DFT results

Co8InGeAl6 (space group Fmmm) by optPBE-vdW -> magnetic moment per atom 0.10 μ_B/atom
Co4CuSn5 (space group P4/mmm) by PBEsol+SOC -> magnetic moment per atom 0.22 μ_B/atom
Ti3Co4 (space group I4/mmm) by LAK (remark: doubtful) -> magnetic moment per atom 0.70 μ_B/atom
Cu3Co4Ru (space group Cm), lattice parameters set to Rh3Co4Ru values by DFT (PBEsol) -> magnetic moment per atom 0.86 μ_B/atom
CrCo2Ge Heusler alloy, biaxially strained by -1.5% in the (110) plane by DFT (PBEsol) -> magnetic moment per atom 1.00 μ_B/atom
CoPd (space group P4/nmm) by hybrid DFT (HSE06) -> magnetic moment per atom 1.13 μ_B/atom; vs expt.: CoPd (Fm-3m): saturation moment per atom = 1.16 μB (extrapolated to 0 K and infinite field, magnetic induction)
Pb2MnWO6 (space group P2_1/c) by LC-ωPBE (remark: not the ground state; doubtful) -> magnetic moment per atom 0.50 μ_B/atom
TiMn2Pt (space group P4/mmm), UUDD spin arrangement by DFT-LDA -> magnetic moment per atom 0.00 μ_B/atom
Mn2CoSn (space group F-43m), at a pressure of 15 GPa by DFT (r2SCAN) -> magnetic moment per atom 2.17 μ_B/atom; vs expt.: Mn2CoSn (F-43m) at ambient pressure: saturation moment per atom = 0.745 μB (polycrystal, 5 K, SQUID)
W2VSnS8 (space group Imm2) by rVV10 -> magnetic moment per atom 0.09 μ_B/atom
La6FeBi2 (space group P-62m) by hybrid DFT (HSE06) -> magnetic moment per atom 0.43 μ_B/atom
Y3Co7Au2 (space group R-3m) by DFT (PBEsol) -> magnetic moment per atom 0.63 μ_B/atom
PdFe6 (space group C2/m) by DFT (r2SCAN) -> magnetic moment per atom 2.45 μ_B/atom
IrCo5Ag2 (space group Amm2) by optPBE-vdW -> magnetic moment per atom 1.18 μ_B/atom
Mn3Sn (space group Pm-3m) by DFT (r2SCAN) (remark: not the ground state) -> magnetic moment per atom 2.82 μ_B/atom
Sr2NiO3Br (space group P4/nmm), lattice parameters set to Sr2NiO3Cl values by r2SCAN+rVV10 -> magnetic moment per atom 0.14 μ_B/atom
Fe3MnNi12 (space group P4/mmm) by hybrid DFT (HSE06) -> magnetic moment per atom 1.48 μ_B/atom
Ti2CoPt2CuAl2 (space group P-4m2), strained +3% in shear between [001] and [100] by DFT (PBEsol) (remark: not the ground state) -> magnetic moment per atom 0.23 μ_B/atom
Mo2TiS6 (space group P-31m), lattice parameters set to Hf2TiS6 values by rev-vdW-DF2 -> magnetic moment per atom 0.03 μ_B/atom
FeAl (space group Pm-3m), uniaxial strain ε = +1% along [110] by hybrid DFT (HSE06) (remark: doubtful: the cells may be in different spin or electronic states, so their differences needn't come from the stated change) -> magnetic moment per atom 0.51 μ_B/atom
Mn6Zn7 (space group R-3m) by TASK (remark: not the ground state) -> magnetic moment per atom 1.91 μ_B/atom
GdY3Cu2O8 (space group Amm2) by DFT (r2SCAN) -> magnetic moment per atom 0.50 μ_B/atom
MnCd2 (space group P4/mmm) by DFT (PBEsol) (remark: not the ground state) -> magnetic moment per atom 1.14 μ_B/atom
Co5CuAl4 (space group P4/mmm), at 2.5 GPa by DFT (r2SCAN) -> magnetic moment per atom 0.16 μ_B/atom
BaAg2IrF8 (space group P2/m) by DFT (PBEsol) -> magnetic moment per atom 0.08 μ_B/atom
Pr2O2S (space group P-3m1), biaxially strained by +1.5% in the (11-20) plane by MGGAC -> magnetic moment per atom 0.80 μ_B/atom
Mn3Ge (space group Pm-3m), uniaxial strain ε = +3% along [001] by WC -> magnetic moment per atom 1.26 μ_B/atom; vs expt.: unstrained Mn3Ge (D0_22, I4/mmm): saturation moment per atom = 0.23 μB (298 K, composition Mn3.4Ge)
O (space group P4_2/mnm), at a pressure of 3 GPa by rVV10 -> magnetic moment per atom 1.00 μ_B/atom
Sr2Rh4NiP3 (space group P-4m2), +2% biaxial strain in the (100) plane by hybrid DFT (HSE06) -> magnetic moment per atom 0.10 μ_B/atom
Li14MnCuO9 (space group P3), biaxially strained by +1% in the (0001) plane by r2SCAN+rVV10 (remark: doubtful: the run may have ended in a false, metastable or unconverged electronic or spin state) -> magnetic moment per atom 0.20 μ_B/atom
LiMnAs (space group P4/nmm), biaxially strained by -1% in the (100) plane by DFT (PBEsol) -> magnetic moment per atom 0.00 μ_B/atom
BaTaRhO6 (space group P312) by PBEsol+SOC -> magnetic moment per atom 0.22 μ_B/atom